Calculated properties

monoclinic Mg₄CdZnSe₆ (P2/m, monoclinic); PBEsol (remark: doubtful); εs: 30.0
Mg2BiSbO6 (R-3); HISS; calculated minimum direct band gap: 4.646 eV
monoclinic ZnN₆ (P2₁/c, monoclinic), (100) in-plane biaxial strain of +1.5%; CHGNet 0.3.0+D3(BJ) (machine-learned potential); lowest zone-center optical phonon frequency (negative if imaginary): -37.58 cm-1
tetragonal MgBe₂ZnS₄ (P4̄2m, tetragonal), (001) in-plane biaxial strain of -1%; G0W0+BSE; index of refraction at 589 nm (excitons included): 2.344
tetragonal NiPtB₂ (I4̄m2, tetragonal), P = 4.5 GPa; PET-MAD-S 1.6 (machine-learned potential) (remark: without LO-TO splitting); ω_max(Γ): 960 cm-1
orthorhombic Zr₂TaRu₆In₃ (Cmmm, orthorhombic); HSE06; density of states N(E) averaged over approximately EF ± 0.4 eV: 0.306 states/eV per atom
tetragonal Ga₂AlSb₃ (I4̄m2, tetragonal), +3.6% [100] uniaxial strain, lateral dimensions fixed; PET-OMat-S (machine-learned potential); ΔE vs. the undeformed cell: 9.984 meV per atom; uniaxial stress (tension positive): 2.837 GPa
Sc4HfZrN4 (C2/m); PET-OMat-S (machine-learned potential); VRH shear modulus G: 92.82 GPa; E_VRH: 229.6 GPa; highest Γ-point phonon frequency of the simulation cell: 507.9 cm-1; mixing enthalpy with respect to Immm Sc₂ZrN₂ and Immm Sc₂HfN₂: 0.533 meV per atom; ν_VRH: 0.237; longitudinal wave speed cL in a polycrystal: 6.750 km s⁻¹
monoclinic Mg₂Sc₂MoWO₈ (C2/m, monoclinic); HSE06 (remark: not the ground state); V/N: 11.7 A^3/atom
Hf3SiO8 (I-42m); RPA@r²SCAN; heat of formation: -3.56 eV per atom
rhombohedral Ni₆In₅Sn (R32, rhombohedral), [0001], [11̄00] shear strain component = +1.5%; PET-OMAD-S (machine-learned potential) (remark: without LO-TO splitting); ω_max(Γ): 232 cm-1
orthorhombic InGa₃Al₂P₆ (Pmm2, orthorhombic); r2SCAN (remark: without LO-TO splitting); ω_max(Γ): 452 cm-1
tetragonal GaAl₄N₂P₃ (I4̄m2, tetragonal), (001) in-plane biaxial strain of -1.6%; PET-OMat-S (machine-learned potential); V/N: 15.8 A^3/atom
tetragonal MoCr₇ (I4/mmm, tetragonal); r²SCAN+rVV10; density of states N(E) averaged over approximately EF ± 0.2 eV: 0.612 states/eV per atom
tetragonal In₃AuSb₄ (I4̄2m, tetragonal); MACE-MPA-0 (machine-learned potential); lowest zone-center optical phonon frequency (negative if imaginary): 40.84 cm-1
trigonal SrMgAg₂Si₂ (P3̄m1, trigonal); LDA; V/N: 19.6 A^3/atom
monoclinic Sc₂Br₄ICl (Cm, monoclinic); DD-r²SCANH; calculated E_gap: 4.96 eV
trigonal In₃AlAsSb₃ (P3m1, trigonal); PBEsol; elastic modulus C33: 95.79 GPa; elastic modulus C44: 18.83 GPa; ν_VRH: 0.295; Vickers hardness (empirical model): 3.428 GPa; longitudinal wave speed cL in a polycrystal: 3.824 km s⁻¹; transverse acoustic velocity vT in polycrystalline form: 2.063 km s⁻¹
tetragonal HfAsP (P4/nmm, tetragonal); RPA@r²SCAN; heat of formation: -0.85 eV per atom
monoclinic TaTiW₂ (P2/m, monoclinic); r2SCAN; density of states N(E) averaged over approximately EF ± 0.2 eV: 1.034 states/eV per atom; ⟨vF⟩: 4.109 10⁵ m/s; ħω_p (directional average): 6.531 eV; orientationally averaged ρλ figure of merit: 6.439 10⁻¹⁶ Ω m²
orthorhombic CuGeO3 (Pmma); r²SCAN+rVV10 (remark: not the ground state; doubtful: two programs disagree under rVV10); a-axis lattice constant: 8.185 angstrom; length of lattice vector b: 2.939 angstrom; unit cell dimension c: 4.843 angstrom [measured: a = 8.5, b = 2.93, c = 4.8 Å (diffraction, on the paper's own axes)]
white tin (Sn), (110) in-plane biaxial strain of +2%; PBEsol; V/N: 27.5 A^3/atom [measured: unstrained Sn (I41/amd): volume 27.06 Å³/atom (298 K, diffraction)]
tetragonal AuO (P4₂/mmc, tetragonal); BLYP; density of states N(E) averaged over approximately EF ± 0.2 eV: 0.405 states/eV per atom; ⟨vF⟩: 3.921 10⁵ m/s
trigonal CaAgCl₃ (P3̄1m, trigonal); SevenNet-0 (machine-learned potential) (remark: doubtful: it relaxed to a cell whose proportions differ from the given one's by over 8%); lowest zone-center optical phonon frequency (negative if imaginary): 29.23 cm-1
monoclinic Sn₂PtS₃Se₃ (Cm, monoclinic); LDA (remark: doubtful: it relaxed to a cell whose proportions differ from the given one's by over 8%); V/N: 21.6 A^3/atom
trigonal BaCa₂P₂ (P3̄m1, trigonal), under uniaxial strain of +3% in the [112̄0] direction; rev-vdW-DF2; ΔE vs. the undeformed cell: 4.611 meV per atom; uniaxial stress (tension positive): 1.600 GPa
Si3GeC4 (P-43m); PET-OMAD-S+D3(BJ) (machine-learned potential); direction-averaged lattice contribution to the thermal conductivity at room temperature: 227.8 W/m·K; isotopically pure lattice thermal conductivity κ_pure at room temperature, averaged over x, y and z: 327.0 W/m·K
cubic BaGaH₅ (F4̄3m, cubic); PET-OMAD-S+D3(BJ) (machine-learned potential) (remark: without LO-TO splitting); ω_max(Γ): 1791 cm-1
orthorhombic Sc₂InGaN₄ (Cmmm, orthorhombic); WC; calculated E_gap: 0.49 eV
Nb2MoRu (P4/mmm); r2SCAN; elastic modulus C13: 143.8 GPa; elastic modulus C33: 438.3 GPa; elastic modulus C44: 82.69 GPa; ν_VRH: 0.308; longitudinal wave speed cL in a polycrystal: 6.250 km s⁻¹; transverse acoustic velocity vT in polycrystalline form: 3.292 km s⁻¹
cubic ScZrRu₂ (Fm3̄m, cubic); SG4; heat of formation: -0.60 eV per atom
cubic Mg₃HgTe₄ (P4̄3m, cubic), P = 4 GPa; B1WC; calculated E_gap: 2.20 eV